Calculated properties

Task: estimate the r²SCAN+rVV10 result for an Au1 In1 Zr1(210) slab (space group F-43m).
Answer: γ_surf 1.99 J/m²

Q: What does DFT (r2SCAN) give for Ni14GaSi (space group P4/mmm)?
A: The net magnetic moment μ is 0.50 μB per atom.

Task: estimate the DFT (r2SCAN) result for Mg2 O9 V4 (space group C2/c).
Answer: formation enthalpy -2.74 eV/atom

Task: estimate the DFT (r2SCAN) result for the (103) surface of NdCu2Ge2 (space group I4/mmm).
Answer: workfunction 4.02 eV

Task: estimate the DFT (r2SCAN) result for La1 Mo1 N3 (space group C2/c).
Answer: net magnetic moment μ 0.00 μB per atom

Task: estimate the r²SCAN+U result for As2 Co2 O8 Sr1 (space group P-1).
Answer: atomic volume 12.8 Å³/atom
As measured, it has a volume of 12.70 Å³/atom (diffraction).

Task: estimate the AMSET without the carriers' screening of phonons (r²SCAN's bands fitted to HSE06's, with spin-orbit coupling) result for Cu2 Ga1 In1 Te4 (space group I-4).
Answer: hole mobility at 600 K (AMSET) 97 cm² V⁻¹ s⁻¹, maximum p-type power factor at 600 K from AMSET 27.2 μW/(cm K²), AMSET thermopower at 600 K for 10¹⁹ cm⁻³ hole doping 348 μV K⁻¹, figure of merit zT at 600 K and optimal hole doping, using an assumed value of κ_l 0.93, AMSET hole mobility along the second-best axis at 600 K 93 cm² V⁻¹ s⁻¹ and Fröhlich scattering rate for holes in the pristine material at 600 K 35.5 per ps

Q: What does DFT (r2SCAN) give for Al2 Te6 Zn3 (space group R3)?
A: The formation enthalpy is -0.56 eV/atom.

Task: estimate the DFT (r2SCAN) result for Co2 Fe1 Sc1 (space group R-3m).
Answer: bulk modulus K 146 GPa

Q: What does DFT (r2SCAN) give for Pt3 Y5 (space group P6_3/mcm)?
A: The atomic volume is 23.9 Å³/atom.

Task: estimate the phonons at Γ and the response to a field (r²SCAN) result for Be1 Cd1 Se2 (space group I-42d).
Answer: zero-frequency dielectric constant ε(0) given to AMSET 9.5 and effective polar phonon frequency in energy units 30 meV

Task: estimate the DD-RSH-CAM with spin-orbit coupling result for Mg1 S3 Zn2 (space group Cmc2_1).
Answer: calculated bandgap difference (lowest direct − fundamental, DD-RSH-CAM) 0.00 eV

Task: estimate the DFT (r2SCAN) result for a β-BiTaO4(1-10) slab.
Answer: γ_surf 0.79 J/m²

Task: estimate the r²SCAN0 result for Be1 Te4 Zn3 (space group I-42m).
Answer: calculated direct gap E_g^dir 3.72 eV, calculated E_g (with SOC) 3.36 eV, density ρ 5.54 g/cm3 and decomposition energy ΔE_d (compound minus competing phases) 10 meV/atom

Q: What does DFT (r2SCAN) give for B2 Fe2 Sc1 (space group Cmmm)?
A: The modulus of rigidity (G) is 118 GPa and the Young's modulus is 285 GPa.

Task: estimate the r²SCAN+U result for Au2 Ba1 O4 (space group I4_1/a).
Answer: formation enthalpy -1.30 eV/atom

Task: estimate the Boltzmann equation in r²SCAN result for liberite (Li2BeSiO4).
Answer: r2SCAN BTE coherent share of κ_lat at 300 K 2.00 %, ratio of maximum to minimum directional lattice thermal conductivity at 300 K from the Boltzmann transport equation with the r2SCAN functional 1.10, κ_lat along the lowest-conductivity axis (T = 300 K, r²SCAN) 25.61 W m⁻¹ K⁻¹, mean relative spectral width of the phonon modes at 300 K from Boltzmann transport theory at the r²SCAN level 0.70 % and average lattice thermal conductivity at 300 K from the Boltzmann transport equation with r2SCAN 27.25 W m⁻¹ K⁻¹

Task: estimate the DFT (r2SCAN) result for ScAg3 (space group Pmmn).
Answer: formation enthalpy -0.21 eV/atom

Task: estimate the r²SCAN+rVV10 result for KSnP (space group P63mc).
Answer: formation enthalpy -0.47 eV/atom

Q: What does DFT (r2SCAN) give for Bi1 Mn2 O5 (space group Pbam)?
A: The ΔE = E(FM) − E(lowest order, noncollinear included) is 25 meV per magnetic atom.

Q: What does an independent-particle absorption spectrum (r²SCAN, shifted to HSE06's gap) give for O5 Sr1 Ti2 (space group Cmcm) (gap: HSE06, wavelength: 589, thickness: 500)?
A: The calculated absorption onset offset E_onset − E_g is 0.08 eV, the index of refraction at 589 nm is 2.25 and the birefringence Δn at 589 nm is 0.063.

Task: estimate the r²SCAN+rVV10 result for Bi1 In2 Sb1 (space group I-42d).
Answer: hyperbolic window width ΔE 0.00 eV, metric chroma (C*) 4, lightness in CIE L*a*b* colour space 68, a* 4, b* value 2 and integrated solar absorptance A_sol of an optically flat surface 57 %

Q: What does DFT (r2SCAN) give for YCuIn2 (space group I4/mmm)?
A: The density ρ is 7.43 g/cm3, the decomposition energy ΔE_d (compound minus competing phases) is 20 meV/atom, the E_coh is 3.65 eV/atom and the density of states at the Fermi energy is 0.28 per eV per atom.

Q: What does DFT (r2SCAN) give for vacancy-ordered double perovskite Cs2WCl6 (space group Fm-3m)?
A: The attenuation length at a wavelength of 30.4 nm from time-dependent DFT is 106.8 nm, the attenuation length at a wavelength of 58.4 nm from time-dependent DFT is 8.7 nm, the TDDFT reflectance at 30.4 nm is 0.28 %, the TDDFT reflectance at 58.4 nm is 14.1 % and the ratio of the absorption depth at 30.4 nm to that at 58.4 nm is 12.3.